Task: estimate the DFT (PBEsol) result for tetragonal Ir3 Ta1 [I4/mmm].
Answer: incompressibility 352 GPa

Task: estimate the hybrid DFT (HSE06) result for Co2FeNi6 [C2/m].
Answer: atomic volume 11 Å^3/atom

Q: What does DFT (r2SCAN) give for orthorhombic Cd1 Mg1 O4 Sn2 [Cmmm]?
A: The atomic volume is 14 Å^3/atom.

Q: What does PET-OMat-S (machine-learned potential) give for rhombohedral Ag1 Cl3 K1 [R$\bar{3}$c]?
A: The atomic volume is 27 Å^3/atom.

Task: estimate the DFT (r2SCAN) result for tetragonal Cu1 N2 P1 [I$\bar{4}$2d] (+1.6% (100) biaxial strain, out-of-plane dimension fixed) (remark: doubtful).
Answer: harmonic average of the effective mass of holes over crystal directions 2.085 m_0

Q: What does SevenNet-l3i5 (machine-learned potential) give for paraelectric lithium niobate?
A: The second-order elastic constant C$_{44}$ is 87.34 GPa, the Hill-averaged Poisson ratio is 0.263, the longitudinal wave velocity of the polycrystalline aggregate is 7.522 km/s, the speed of sound (shear waves, polycrystal) is 4.268 km/s and the Debye temperature Θ$_D$ from the average sound velocity is 632.5 K.
Experiment gives LiNbO3 (R3c) a Poisson's ratio of 0.25, a longitudinal speed of sound of 7.4 km/s and a Debye temperature of 560 K (calorimetric, approximate; same value from elastic constants). Experiment gives LiNbO3 (trigonal, R3c) a transverse speed of sound of 3.777 km/s (single crystal, 293 K, Hill average of single-crystal constants, adiabatic, resonance).

Q: What does DFT (PBEsol) give for triclinic Ge3 Se12 Sn2 Ti1 [P1]?
A: The harmonic average of the effective mass of holes over crystal directions is 0.822 m_0.

Q: What does DFT (r2SCAN) give for rhombohedral Cd1 La2 Mn1 O6 [R3] (R3 ordering, 71% unlike pairs)?
A: The net magnetization is 0.3 μB/atom.

Task: estimate the sX-LDA result for CO2 [P42/mnm] (at 1.5 GPa).
Answer: computed bandgap energy 8.0 eV

Q: What does DFT (r2SCAN) give for 1T-palladium diselenide (-2.4% uniaxial deformation along [0001])?
A: The mean transverse normal strain is 0.433 %.

Q: What does DFT (r2SCAN) give for orthorhombic Ba1 O6 Pb1 Sn2 [Amm2] ((001)-plane biaxial strain: +1%)?
A: The computed bandgap energy is 1.7 eV.

Q: What does CHGNet 0.3.0+D3(BJ) (machine-learned potential) give for monoclinic C$_{24}$H$_{16}$ [P2$_1$] (pressurized to 2 GPa) (remark: doubtful: it relaxed to a cell whose proportions differ from the given one's by over 8%)?
A: The atomic volume is 8 Å^3/atom.
In experiments on C24H16 (P21) at ambient pressure, the volume is 9.31 Å³/atom (293 K, diffraction).

Q: What does DFT (r2SCAN) give for tetragonal Ge1 Pb1 Te6 [P4/mmm] ((110)-plane biaxial strain: +1.6%)?
A: The D(E) averaged from about 0.2 eV below to about 0.2 eV above E$_F$ is 0.385 states/eV per atom and the avg. in-plane stress (+ = tension) is 0.779 GPa.

Task: estimate the DFT-LDA result for tetragonal Ir4 Ni3 V1 [I4/mmm] (remark: doubtful: it includes the strain energy of another functional's geometry).
Answer: formation enthalpy -0.2 eV/atom

Task: estimate the DFT (r2SCAN) result for Hf3ZrSb2As2 [P-6m2].
Answer: volumetric mass density 9.715 g/cm3, mean nearest-neighbour distance 2.728 Å, lattice parameter along the a axis 3.907 Å and unit-cell edge length c 26.38 Å

Task: estimate the hybrid DFT (HSE06) result for cubic Au1 Cu1 Hf1 In1 [F$\bar{4}$3m].
Answer: atomic volume 18 Å^3/atom

Task: estimate the MS-PBEl result for tetragonal Ge1 La1 Mn2 Si1 [I4mm].
Answer: net magnetization 0.9 μB/atom

Task: estimate the hybrid DFT (HSE06) result for monoclinic Pb2 S1 Sn1 Sr1 Te3 [Pm].
Answer: computed bandgap energy 1.1 eV

Q: What does DFT-LDA give for tetragonal Co1 Fe1 Hf8 Zn2 [I4/mmm]?
A: The computed bandgap energy is 0.0 eV.

Task: estimate the DFT (r2SCAN) result for cubic Au1 Mn1 Pd2 [Fm$\bar{3}$m].
Answer: atomic volume 16 Å^3/atom

Q: What does DFT (r2SCAN) give for tetragonal Au5 Cu3 [I4mm]?
A: The D(E) averaged from about 0.2 eV below to about 0.2 eV above E$_F$ is 0.261 states/eV per atom.

Q: What does PBEsol+DMFT give for orthorhombic Co1 Fe5 Mn1 Pt1 [Amm2]?
A: The largest screened d-shell local moment in the paramagnetic phase is 3.170 Bohr magnetons and the largest equal-time local magnetic moment of any d shell is 3.424 Bohr magnetons.

Task: estimate the hybrid DFT (HSE06) result for tetragonal Ag3 Ni12 Pd1 [P4/mmm] (remark: doubtful: the cells may be in different spin or electronic states, so their differences needn't come from the stated change).
Answer: net magnetization 0.6 μB/atom

Q: What does DFT (r2SCAN) give for rhombohedral silver indium selenide [R$\bar{3}$m] (+2% [11$\bar{2}$0] uniaxial strain, lateral dimensions fixed)?
A: The D(E) averaged from about 0.2 eV below to about 0.2 eV above E$_F$ is 0.212 states/eV per atom, the mean Fermi speed is 3.403 10⁵ m/s, the E$_{strained}$ − E$_{unstrained}$ is 2.878 meV/atom and the applied uniaxial stress (σ > 0 for tension) is 2.050 GPa.

Q: What does DFT (r2SCAN) give for Fe2CoCuB4 [Imm2] (-0.8% uniaxial strain along [100])?
A: The D(E) averaged from about 0.2 eV below to about 0.2 eV above E$_F$ is 0.416 states/eV per atom, the electron spin polarization in an energy window around E$_F$ is -21.98 % and the maximum atom-resolved spin moment is 1.235 Bohr magnetons.

Task: estimate the DFT (PBEsol) result for wurtzite zinc polonide (remark: without LO-TO splitting).
Answer: maximum zone-center phonon frequency (no LO-TO splitting) 163 1/cm

Task: estimate the hybrid DFT (HSE06) result for tetragonal Pd2 Pt1 Yb1 [P4/mmm] ((001)-plane biaxial strain: +1.6%).
Answer: computed bandgap energy 0.0 eV

Task: estimate the r2SCAN+rVV10 result for La4SnPbO10 [P2/m] (+3% uniaxial strain along [010]).
Answer: harmonic average of the effective mass of holes over crystal directions 1.876 m_0, E$_{strained}$ − E$_{unstrained}$ 8.539 meV/atom and applied uniaxial stress (σ > 0 for tension) 6.600 GPa

Q: What does PET-OMat-S (machine-learned potential) give for monoclinic Nb2 Ta1 Ti1 W4 [C2/m]?
A: The incompressibility is 219 GPa.

Q: What does rev-vdW-DF2 give for monoclinic Br8 Hf1 Sn2 [C2/m]?
A: The atomic volume is 34 Å^3/atom.

Task: estimate the MACE-MPA-0 (machine-learned potential) result for tetragonal Hf1 Mn1 Sb1 [P4/nmm].
Answer: incompressibility 86 GPa

Q: What does PET-OMat-S (machine-learned potential) give for tetragonal Fe6 In2 N1 [P4/mmm]?
A: The atomic volume is 13 Å^3/atom.